AlBN2 (space group P3m1), (0001)-plane biaxial strain: +2%, cell clamped out of plane by DFT (PBEsol) (remark: without LO-TO splitting) => highest optical phonon frequency at Γ 1002 1/cm
ZrTaCN (space group P4/mmm) by DFT (PBE) (remark: without LO-TO splitting) => highest optical phonon frequency at Γ 588 1/cm
IrCu2 (space group P-3m1), (0001)-plane biaxial strain: -3% by CHGNet 0.3.0 (machine-learned potential) (remark: without LO-TO splitting) => highest optical phonon frequency at Γ 207 1/cm
ScAlO3 (space group R3c) by SevenNet-0 (machine-learned potential) (remark: without LO-TO splitting) => highest optical phonon frequency at Γ 693 1/cm
ordered Si0.5Ge0.5 (space group P3m1), (10-10)-plane biaxial strain: -1% by Tersoff (force field) (remark: without LO-TO splitting) => highest optical phonon frequency at Γ 516 1/cm [experiment: Si0.5Ge0.5 (diamond-type random alloy, Fd-3m): highest zone-centre phonon = 490 cm⁻¹ (film, 300 K, Raman scattering)]
LiBiGe2O6 (space group P4/mmm), under 3 GPa pressure by PET-OMat-S (machine-learned potential) (remark: without LO-TO splitting) => highest optical phonon frequency at Γ 837 1/cm
rutile TiO2 (space group P42/mnm), +3% biaxial strain in the (100) plane, other dimensions held by DFT (r2SCAN) (remark: without LO-TO splitting) => highest optical phonon frequency at Γ 745 1/cm [experiment: unstrained TiO2 (rutile, P42/mnm): highest zone-centre phonon = 826 cm⁻¹ (Raman-active B2g mode)]
Sn3SSeTe (space group P3m1) by MACE-MPA-0 (machine-learned potential) (remark: without LO-TO splitting) => highest optical phonon frequency at Γ 193 1/cm
MoSSe (space group P-6m2), -0.8% uniaxial strain along [1-100] by PBE+D3(BJ) (remark: without LO-TO splitting) => highest optical phonon frequency at Γ 457 1/cm [experiment: MoSSe (Janus 2H-type monolayer, P3m1): highest zone-centre phonon = 441 cm⁻¹ (monolayer, 298 K, Raman)]
NaAgSe (space group P4/nmm), (001)-plane biaxial strain: +0.75% by DFT (PBE) (remark: doubtful: the pseudopotential, basis or grid may have caused an error; without LO-TO splitting) => highest optical phonon frequency at Γ 152 1/cm
SnCdS2 (space group P4/mmm), +2% uniaxial strain along [100] by DFT (r2SCAN) (remark: without LO-TO splitting) => highest optical phonon frequency at Γ 193 1/cm
In2GaAlO6 (space group P-6m2) by DFT (PBEsol) (remark: without LO-TO splitting) => highest optical phonon frequency at Γ 717 1/cm